Calculations on ilmenite-type NaBiO$_3$ with SCAN yield a lattice constant a of 5.580 angstrom and a c-axis lattice parameter of 15.776 angstrom. Experimentally, it has a = 5.56, c = 16.02 Å (diffraction).
With LAK, we obtain for fluorite CaF$_2$ a lattice constant a of 5.446 angstrom. Experimentally, it has a = 5.46 Å (host lattice for dilute Eu2+ doping).
Calculations on AgBiP2Se6 [R-3] with r2SCAN+D3 yield a lattice constant a of 6.662 angstrom and a c-axis lattice parameter of 39.984 angstrom. In experiments on it, a = 6.644, c = 39.636 Å (powder X-ray diffraction).
Calculations on L21 Ni$_2$MnSn with PBE+D3 yield a lattice constant a of 5.991 angstrom. Measurements on it find a = 6.045 Å (D0_3).
With GGA-PBE, we obtain for RuO$_2$ [P4$_2$/mnm] a lattice constant a of 4.522 angstrom. Measurements on it find a = 4.49, c = 3.106 Å.
With PBE+D3, we obtain for CuInTe$_2$ [I$\bar{4}$2d] a lattice constant a of 6.202 angstrom and a c-axis lattice parameter of 12.433 angstrom. In experiments on it, a = 6.179, c = 12.36 Å (tetragonal).
Calculations on chalcopyrite CdGeAs$_2$ with GGA-PBE yield a lattice constant a of 6.050 angstrom and a c-axis lattice parameter of 11.480 angstrom. As measured, it has a = 5.943, c = 11.217 Å (tetragonal).
Calculations on KCu$_4$AsS$_4$ [P2$_1$] with revTPSS yield a lattice constant a of 6.491 angstrom, a b-axis length of 6.266 angstrom, a c-axis lattice parameter of 9.580 angstrom and a ∠(a, c) of 103.00 degrees.
Calculations on sulvanite-type Cu$_3$NbSe$_4$ with rev-vdW-DF2 yield a lattice constant a of 5.641 angstrom. Experiment gives it a = 5.655 Å (powder XRD).
Calculations on Fe3Al [Fm-3m] with optB86b-vdW yield a lattice constant a of 5.698 angstrom. Experiment gives it a = 5.78 Å (face-centred cubic).
With MS2, we obtain for rhombohedral CrBr$_3$ a lattice constant a of 6.382 angstrom and a c-axis lattice parameter of 19.718 angstrom. As measured, it has a = 6.308 Å (BiI3 type).
Calculations on layered LiVO$_2$ with r2SCAN+D3 yield a lattice constant a of 2.874 angstrom and a c-axis lattice parameter of 14.460 angstrom. Experiment gives it a = 2.83, c = 14.87 Å (O3).